PBE0 run on monoclinic NaSbS2 (space group C2/c) finished: theoretical Eg^dir = 2.31 eV; vs experiment: NaSbS2 (alloy, Fm-3m): smallest direct gap 2.0 eV (film, optical absorption)
r²SCAN run on B2 YRh (space group Pm-3m) finished: formation enthalpy = -0.88 eV atom⁻¹; vs experiment: formation enthalpy -152 kJ/mol (298 K, high temperature calorimetry)
HSEsol run on cubic Laves phase LaAl2 (space group Fd-3m) finished: unit cell dimension a = 8.078 angstrom; vs experiment: a = 8.18 Å (C15 (Cu2Mg type), diffraction)
HSE06 run on α-tungsten(VI) chloride finished: theoretical band gap Eg = 2.94 eV
rVV10 run on rock-salt RbF (space group Fm-3m) finished: longitudinal sound speed = 3.67 km/s, speed of sound (shear) = 1.98 km/s, ΘD = 227 K; vs experiment: longitudinal speed of sound 3.416 km/s (rock salt, 295 K, Hill average of single-crystal constants, ultrasonic pulse), transverse speed of sound 1.82 km/s (rock salt, polycrystal), Debye temperature 222 K (rocksalt, from elastic constants, zero-temperature value from experimental elastic constants)
PBEsol run on Sc5Pb3 (space group P63/mcm) finished: formation enthalpy = -0.54 eV atom⁻¹; vs experiment: formation enthalpy -490.4 kJ/mol (high-temperature direct synthesis calorimetry)
PBE+D3 run on K2S5Sn2 (space group #15) finished: average volume per atom = 26.1 A^3/atom
HSEsol run on rhombohedral BiFeO3 (space group R3c) finished: B0 = 117 GPa; vs experiment: bulk modulus 100 GPa (powder, synchrotron XRD in a diamond anvil cell at room temperature)
PBEsol run on hexagonal cadmium(II) selenide (remark: without LO-TO splitting) finished: highest Γ-point phonon frequency = 184 cm^-1
r²SCAN with its own U and V run on GdS3Sc (space group #62), on the r2SCAN structure finished: m_spin(Gd) = 6.97 μ_B
AM05 run on pyrochlore La2Hf2O7 (space group Fd-3m) finished: average volume per atom = 14.0 A^3/atom
r²SCAN with independent particles and HSE06's gap, at 589 nm run on rock salt NaCl, on the r2SCAN structure finished: n = 1.60, Δn = 0.000; vs experiment: refractive index 1.544 (halite, cubic, at 589 nm)
SCAN run on yttrium manganate (YMnO3) (space group #185) finished: unit cell dimension a = 6.101 angstrom, cell parameter along the c axis = 11.428 angstrom; vs experiment: a = 6.154, c = 11.453 Å (200 K, diffraction)
LAK run on TaCl4 (space group C2/m) finished: theoretical Eg^dir = 1.56 eV
LAK run on EuGeKS4 (space group #4) finished: average volume per atom = 26.9 A^3/atom; vs experiment: volume 25.33 Å³/atom (167 K, diffraction)
r²SCANh run on NaCl-type thulium(II) telluride, 4f electrons in the valence finished: m_spin(Tm) = 1.12 μ_B
LDA run on B3CsGeO7 (space group #33) finished: formation enthalpy = -2.52 eV atom⁻¹
rVV10 run on rutile manganous fluoride (space group #136) finished: B0 = 92 GPa; vs experiment: bulk modulus 89 GPa (rutile, ultrasonic)
r²SCAN run on B2 AuY finished: average volume per atom = 23.0 A^3/atom; vs experiment: volume 22.54 Å³/atom (diffraction)
rVV10 run on Ba3Gd2P4S16 (space group Pbcn) finished: m_spin(Gd) = 6.89 μ_B
r²SCAN+rVV10 run on rutile zinc(II) fluoride finished: maximum phonon frequency at Γ with the non-analytical term correction = 530 cm^-1
HSEsol run on Ag2NbP2S8 (space group #62) finished: theoretical band gap Eg = 2.55 eV
BEEF-vdW run on cubic barium zirconium oxide (space group #221) (remark: without LO-TO splitting) finished: highest Γ-point phonon frequency = 467 cm^-1; vs experiment: highest zone-centre phonon 520 cm⁻¹ (cubic perovskite, ceramic, IR spectroscopy)
r²SCAN+U+rVV10 run on cubic perovskite thallium manganese trichloride (space group #221) finished: B0 = 42 GPa